Ho2CdSb4 (space group P-4m2) by r2SCAN+rVV10 → energy of formation -0.76 eV per atom
FeTiGe2 (space group Pbam) by r²SCAN → net moment 0.00 μB per atom
plattnerite (lead dioxide) by r2SCAN+U+rVV10 → net moment 0.00 μB per atom
Hf2Ti3N5 (space group R-3m) by r²SCAN → energy of formation -1.89 eV per atom
aluminum telluride (space group Cc) by r²SCAN → bulk modulus 26 GPa
TbSe2 (space group P4/nmm) by r²SCAN → shear modulus 40 GPa, Young's modulus 103 GPa
Ta2CrS6 (space group P-31m), (0001) surface by r2SCAN+rVV10 → surface energy 0.18 J/m²
ZnIrZr2 (space group Fm-3m), (110) surface by r²SCAN → work function 3.86 eV
AlCr3C2 (space group P6_3/mmc), neutral Al vacancy defect (VAl) by r²SCAN → change of the net moment by a vacancy 0.30 μB
Zn16CuTl15Li16S32 (space group P1) by r2SCANh → density 5.26 g/cm³
Fe3Sr8N8 (space group C2/m) by r²SCAN → volume 18.8 Å³ per atom [measured: volume = 18.96 Å³/atom (295 K, diffraction)]
BiNiO5As (space group P-1) by r2SCAN+U → volume 13.1 Å³ per atom [measured: volume = 12.98 Å³/atom (diffraction)]